Simulation summary

Calculations on Ti6C2O (space group P-31m) with r2SCAN yield a density of 4.76 g/cm³, an energy above competing phases of 70 meV/atom, a cohesive energy of 6.24 eV/atom and a states at Fermi level of 0.83 per eV per atom.
With r²SCAN with the coupling to phonons, we obtain for Hf3Ru2Pd (space group P-3m1) a Sommerfeld coefficient γ in r2SCAN of 13.70 mJ/(mol K²).
Calculations on zirconium diiodide (space group R3m) with HSE06 yield a calculated band gap of 0.88 eV. In experiments on ZrI2 (α (β-MoTe2 type), P21/m), the band gap is 0.1 eV (approximate, electrical).
With r2SCAN, we obtain for WNiP2(10-13) surface (space group P63/mmc) (no spin) a surface energy of 1.61 J/m².
Calculations on LuNiBN (space group P4/nmm) with r2SCAN yield a volume of 10.8 Å³ per atom.
With PBEsol, we obtain for TaO(PO4) (space group C2/c) a magnetic moment of 0.00 μB per atom.
With HSE06, we obtain for CaMg3Ni2H8 (space group C2/c) a calculated least direct gap of 2.08 eV.
With PBEsol, at 300 K with vibrations, we obtain for PrB2C2 (space group P4/mbm) a volume at 300 K with vibrations by PBEsol of 11.17 Å³ per atom. Measurements on it find a volume of 11.07 Å³/atom (diffraction).
With r²SCAN+rVV10, we obtain for LaSnSb2 (space group C2221) a magnetic moment of 0.00 μB per atom.
Calculations on Sr3BiBr3 (space group Pm-3m) with r2SCAN yield an electronic permittivity by r2SCAN of 4.47.
With r2SCAN, we obtain for strontium thiocyanate (space group C2/c) a formation energy of -0.52 eV per atom.
With r2SCAN, we obtain for CsInF4 (space group P4/mbm) a magnetic moment of 0.00 μB per atom.
With PBEsol, we obtain for B2 MgRh a mean linear thermal expansion at 300 K in the full quasi-harmonic approximation by PBEsol of 13.2 10⁻⁶/K and a share of the other modes' expansion at 300 K that stiffening modes cancel, by PBEsol of 0.0 %.
Calculations on NaPd2In (space group Fm-3m) with r2SCAN yield a volume of 17.1 Å³ per atom.
Calculations on TiGe2TeF6 (space group Amm2) with r²SCAN+D4 yield a formation energy of -2.40 eV per atom.
With r2SCAN, we obtain for LiLuPd2 (space group P4/mmm) a phonon-limited resistivity at 300 K of 10.9 μΩ cm.
Calculations on YScS3 (space group Pnma) (temperature: 300) with r2SCAN yield a lattice thermal conductivity in its best direction at 300 K by the Boltzmann equation in r2SCAN of 2.28 W/(m K), a mean lattice thermal conductivity with one isotope of each element at 300 K by the Boltzmann equation in r2SCAN of 2.07 W/(m K), a share of the heat-carrying phonons' scattering that is by four-phonon collisions at 300 K by the Boltzmann equation in r2SCAN of 17 % and a free path beyond which half of the heat is carried at 300 K by the Boltzmann equation in r2SCAN of 7.8 nm.
Calculations on Zr3Hg (space group Pm-3m) with r2SCAN yield a magnetic moment of 0.00 μB per atom.
Calculations on KP2N3F2 (space group P-31m) with r2SCAN yield a density of 2.59 g/cm³ and a cohesive energy of 4.46 eV/atom.
Calculations on KCu2S2 (space group Pnnm) with rev-vdW-DF2 yield a density of 3.34 g/cm³, an energy above competing phases of 69 meV/atom and a states at Fermi level of 0.45 per eV per atom.
Calculations on cesium hydride (space group Cmcm) with the Bethe-Salpeter equation (on r²SCAN's bands) yield a total oscillator strength of the first bright exciton of 1.49 per nm³, a height of the lowest singlet exciton above the lowest triplet of 218.1 meV, a best-polarised oscillator strength of the first bright exciton of 4.5 per nm³, a binding energy of the lowest singlet exciton by the Bethe-Salpeter equation of 0.526 eV and a separation of the first bright exciton from the lowest singlet of 24 meV.
With r2SCAN, we obtain for CaAu (space group Pm-3m) a share of sunlight that a flat surface absorbs of 30 %, a plasmonic quality −ε1/ε2 at 633 nm of 1.06, a reflectance at 633 nm of 59 %, a transmittance of daylight through a film 10 nm thick of 57 %, a contrast of the reflectance between polarisations at 633 nm of 0 points and a ratio of the second-greatest to the greatest of the three principal plasma energies of 1.
With Boltzmann transport at a constant relaxation time (r²SCAN's bands fitted to HSE06's, with spin-orbit coupling), we obtain for barium indium tantalate (space group Fm-3m) (temperature: 600, bands: hse06, doping: 21) a Seebeck coefficient with 10²¹ holes per cm³ at 600 K from the bands alone of 247 μV/K, a conductivity mass with 10²¹ holes per cm³ at 600 K of 2.15 mₑ, a complexity factor with 10²¹ holes per cm³ at 600 K of 6.1, a peak power factor with holes at 600 K for 10 fs of 80.1 μW/(cm K²), a peak power factor with holes at 600 K for 10 fs along the best axis of 80.1 μW/(cm K²) and a ratio of the best axis's peak power factor with holes at 600 K to the worst axis's at that doping of 1.0.
With HSE06, we obtain for Cs6PtTe2 (space group Fm-3m) a calculated least direct gap of 2.24 eV.